Computed values

1. CeAu2Al (Fm-3m): PBEsol (remark: without LO-TO splitting) top zone-centre optical mode 173 cm^-1
2. BeNaAgSiSe4 (I-4), -0.8% uniaxial strain along [110]: PBEsol mean atomic volume 22.4 A^3/atom
3. PdSnIn<sub>2</sub> (Cmmm): PBEsol softest optical mode frequency at q = 0 (negative if unstable) -31.80 cm^-1
4. Mg<sub>5</sub>CdZn<sub>4</sub>Sn<sub>2</sub> (I4/mmm): PBEsol mean atomic volume 19.4 A^3/atom
5. ScAl4N5 (I-4m2): HSE06 computed bandgap 3.78 eV; vs experimental value: Sc0.20Al0.80N (wurtzite, P63mc): band gap 5.4 eV (film, optical absorption)
6. Ag2SnTeO6 (R3): LDA (remark: doubtful: the gap is so narrow that the bands may be crossed or inverted) computed lowest direct band-gap energy E<sub>dir</sub> 0.136 eV
7. ZrWSn<sub>2</sub>Se<sub>6</sub>S<sub>2</sub> (C2/m): HSE06 formation enthalpy -0.59 eV atom⁻¹
8. MnFe2Ni3 (P4/mmm): PBEsol computed bandgap 0.00 eV
9. MgSnTe<sub>2</sub> (R-3m), 1 GPa: rSCAN density of electronic states g(E) within roughly 0.2 eV on either side of the Fermi level 0.019 states/eV per atom
10. CsAuICl (Cm): WC formation enthalpy -0.99 eV atom⁻¹
11. NbCo<sub>4</sub>Ga (F-43m): r2SCAN (remark: without LO-TO splitting) top zone-centre optical mode 403 cm^-1
12. Heusler TiCo<sub>2</sub>Ge, biaxially strained by -1% in the (110) plane: r2SCAN net magnetic moment μ 0.50 μ_B/atom; vs experimental value: TiCo2Ge (Fm-3m): net moment 0.497 μB/atom (roughly, at 2 K, by SQUID magnetometry, on a polycrystal)
13. Ba2Zn3S5 (Cmmm): MACE-MPA-0 (machine-learned potential) softest optical mode frequency at q = 0 (negative if unstable) -29.69 cm^-1
14. In<sub>5</sub>P<sub>2</sub>AsN<sub>2</sub> (R3m): PBEsol softest optical mode frequency at q = 0 (negative if unstable) 31.98 cm^-1
15. Fe5SiAs (P4/mmm), -3% biaxial strain in the (001) plane: LDA (VWN) density of electronic states g(E) within roughly 0.2 eV on either side of the Fermi level 1.218 states/eV per atom, spin polarization around the Fermi energy -61.11 %, maximum site-projected spin moment 1.948 μB
16. Nb2CrRu (Fm-3m): vdW-DF-C09 mean atomic volume 15.0 A^3/atom
17. MnPd<sub>3</sub> (Pm-3m), lattice fixed to that of MnNi<sub>3</sub>: WC net magnetic moment μ 0.94 μ_B/atom
18. SiO2 (C2), -0.75% uniaxial strain along [100]: LDA computed bandgap 5.72 eV; vs experimental value: unstrained SiO2 (phase not stated): band gap 8.8 eV (approximate value)
19. TaAg<sub>2</sub>Cu<sub>3</sub> (P4mm): MACE-MPA-0 (machine-learned potential) (remark: without LO-TO splitting) top zone-centre optical mode 198 cm^-1
20. ordered PbS<sub>0.2</sub>Te<sub>0.8</sub> (R3m): LDA (remark: without LO-TO splitting) top zone-centre optical mode 220 cm^-1
21. TiZn (Cmmm): LDA density of electronic states g(E) within roughly 0.4 eV on either side of the Fermi level 0.747 states/eV per atom
22. TiAgAl2 (Fm-3m): r²SCAN+D3(BJ)-ATM computed bandgap 0.00 eV
23. PtBiTe (Pmn2<sub>1</sub>), +0.8% axial strain in the [001] direction: PET-OMAD-S (machine-learned potential) (remark: without LO-TO splitting) top zone-centre optical mode 159 cm^-1
24. ZnH2CdO2Cl2 (P3m1): MACE-MPA-0+D3(BJ) (machine-learned potential) Voigt–Reuss–Hill shear modulus 14.98 GPa, Young's modulus E in the Hill approximation 40.08 GPa, elastic constant C<sub>11</sub> 92.35 GPa, elastic constant C<sub>12</sub> 50.99 GPa, elastic constant C<sub>13</sub> 18.58 GPa, elastic constant C<sub>33</sub> 46.93 GPa
25. ordered Sr<sub>0.5</sub>Ca<sub>0.5</sub>O (I4<sub>1</sub>/amd): SOGGA11 elastic Debye temperature θ<sub>D</sub> 467.7 K
26. Sn<sub>2</sub>Ge<sub>3</sub>C (Cm): r2SCAN lattice parameter a 13.09 Å, b-axis length 3.952 Å, cell parameter along the c axis 5.641 Å, mass density 5.865 g/cm3, mean NN distance 2.235 Å, β (conventional cell) 114.9 degrees
27. L10 NiPd (P4/mmm): PBEsol (remark: without LO-TO splitting) top zone-centre optical mode 257 cm^-1
28. ZrMoSe<sub>3</sub>Te (P3m1), 1 GPa: BEEF-vdW density of electronic states g(E) within roughly 0.2 eV on either side of the Fermi level 0.441 states/eV per atom
29. ZrMoS<sub>4</sub> (Pmmn): optB88-vdW formation enthalpy -1.38 eV atom⁻¹
30. ZnSe (P63mc), on the lattice of ZnS: r2SCAN static relative permittivity 8.0; vs experimental value: unstrained ZnSe (zincblende, F-43m): static permittivity 9.2
31. MgTi<sub>2</sub>C (R3m): MACE-MPA-0 (machine-learned potential) (remark: without LO-TO splitting) top zone-centre optical mode 535 cm^-1
32. RbMgAsBrCl<sub>5</sub> (P1): PBEsol polycrystalline shear wave velocity 1.562 km/s, elastic Debye temperature θ<sub>D</sub> 167.6 K